r2SCAN run on In₂PSb [Cm, monoclinic] finished: formation energy from the elements = -0.3 eV/atom
PBEsol run on PdPt₅ [C2/m, monoclinic] finished: cell volume per atom = 15 Å3/atom
mBEEF run on SrCaPtAl [R3m, rhombohedral] finished: cell volume per atom = 32 Å3/atom
SOGGA run on EuAgSeF [P4/nmm, tetragonal], +3% uniaxial strain along [110] finished: cell volume per atom = 19 Å3/atom [experiment: unstrained EuAgSeF (P4/nmm): volume = 19.89 Å³/atom (293 K, diffraction)]
PBEsol run on stannite Cu₂ZnSnSe₄, +2% biaxial strain in the (110) plane, other dimensions held (remark: without LO-TO splitting) finished: highest Γ-point phonon frequency = 211 cm-1 [experiment: unstrained Cu2ZnSnSe4 (I-4): highest zone-centre phonon = 236 cm⁻¹ (powder, Raman)]
HSE06 run on Mg₂ScAl [P4/mmm, tetragonal] finished: N(E) within ~0.2 eV of EF = 0.423 states/eV per atom, ⟨vF⟩ = 6.606 10⁵ m/s, elastic constant C11 = 70.87 GPa, elastic constant C12 = 76.38 GPa, elastic constant C13 = 31.45 GPa, elastic constant C33 = 104.8 GPa
optB86b-vdW run on Fe₂CoNi [F222, orthorhombic] finished: net magnetization = 1.8 Bohr magnetons per atom
PET-MAD-S 1.6 (machine-learned potential) run on NaLuPoTe [R3m, rhombohedral], 1 + 1 superlattice finished: cell volume per atom = 31 Å3/atom
MACE-MPA-0 (machine-learned potential) run on Sr₂CdO₂ClBr [I4mm, tetragonal] (remark: without LO-TO splitting) finished: highest Γ-point phonon frequency = 540 cm-1
r2SCAN run on alpha-Sn [Fd-3m] finished: a-axis lattice constant = 6.565 angstrom, crystallographic density Dx = 5.574 g/cc, average nearest-neighbor distance = 2.843 angstrom, mean bond length at the Sn site for 4-fold coordination = 2.843 angstrom [experiment: a = 6.49 Å (grey, 293 K), density = 5.76 g/cm³ (grey, 298 K)]
PBEsol run on CsHS [R3m, rhombohedral] finished: direction-averaged optical dielectric constant = 2.974, orientationally averaged refractive index in the long-wavelength limit = 1.725, signed birefringence (nε − nω) = -0.094
vdW-DF run on Ti₆PdPb [Pm-3, cubic] finished: theoretical band gap = 0.0 eV
HSE06 run on B2 MnZn [Pm-3m, cubic] finished: net magnetization = 2.1 Bohr magnetons per atom
HSE06 run on ZrInSi₂ [P4/mmm, tetragonal] finished: formation energy from the elements = -0.1 eV/atom
PBEsol run on η-Hf3N2 [R-3m] finished: electron-phonon resistivity at 300 K = 36 μΩ cm
CAM-B3LYP run on spinel CdIn₂O₄ finished: theoretical band gap = 5.5 eV